First-principles data

zinc-blende ZnSe by DFT (LDA) (remark: without LO-TO splitting) → highest-frequency Γ mode without LO–TO splitting 220 cm^-1 [measured: highest zone-centre phonon = 207 cm⁻¹ (zincblende, Raman scattering)]
Sn2NaAs2 (space group R-3m, No. 166), biaxial ε∥ = +1.5%, (0001) plane by DFT-PBEsol → density of states within about 0.2 eV of the Fermi energy 0.351 states/eV per atom, ΔE vs. the undeformed cell 3.573 meV/atom, average in-plane normal stress (+ tensile, − compressive) 1.417 GPa
Pb3Ga (space group Fm-3m, No. 225) by DFT (LDA) → ΔEf 0.10 eV per atom
B4N3P (space group Cm, No. 8), biaxial ε∥ = +0.75%, (001) plane by optB88-vdW → directionally averaged hole effective mass (harmonic mean) 0.375 m_e
GeSSe, two-dimensional crystal by DFT-HSE06 (remark: doubtful) → ionisation energy 6.51 eV
ScNbPt2 (space group Amm2) by MACE-MPA-0 (machine-learned potential) (remark: without LO-TO splitting) → highest-frequency Γ mode without LO–TO splitting 185 cm^-1
SnCdTe2 (space group P4/nmm), at 4 GPa by DFT-r2SCAN → calculated band gap 0.00 eV
Sc2YAlN4 (space group C2/m) by PBE+SOC → calculated band gap 0.41 eV
ZrSnO3 (space group R3m, No. 160) by DFT-r2SCAN → V/N 14.7 Å^3/atom
TaNbN2 (space group Imm2) by PET-OMat-S (machine-learned potential) → G_VRH 214.6 GPa, polycrystalline Young's modulus (Hill) 529.3 GPa, VRH Poisson's ratio 0.233, speed of sound (longitudinal, polycrystalline) 7.368 km/s, transverse elastic wave velocity in the polycrystal 4.346 km/s, Debye temperature from elastic constants 644.1 K
YGaAl2N4 (space group P3m1) by GW (G0W0 from PBE) → calculated band gap 2.79 eV
PtCoGeSi (space group P21/m) by MACE-MPA-0 (machine-learned potential) (remark: without LO-TO splitting) → highest-frequency Γ mode without LO–TO splitting 345 cm^-1
Al2CdCGe (space group P3m1, No. 156) by DFT-PBEsol (remark: doubtful: it includes the strain energy of another functional's geometry) → ΔEf 0.25 eV per atom
MnRbCsH6 (space group F-43m, No. 216) by DFT-PBEsol → density ρ 2.871 g/cm³, avg. NN distance rNN 1.968 Å, unit cell dimension a 8.646 Å, average distance from the Rb site to its 12 nearest neighbors 3.100 Å
PdAs2 (space group C2/c, No. 15) by PET-OMat-S (machine-learned potential) (remark: without LO-TO splitting) → highest-frequency Γ mode without LO–TO splitting 249 cm^-1
Si3Ge5 (space group Pmm2), -1.5% biaxial strain in the (100) plane by DFT-r2SCAN → unit cell dimension a 3.974 Å, cell parameter along the b axis 7.774 Å, lattice parameter c 5.483 Å, density ρ 4.386 g/cm³, avg. NN distance rNN 2.375 Å, smallest first-neighbour distance of germanium 2.386 Å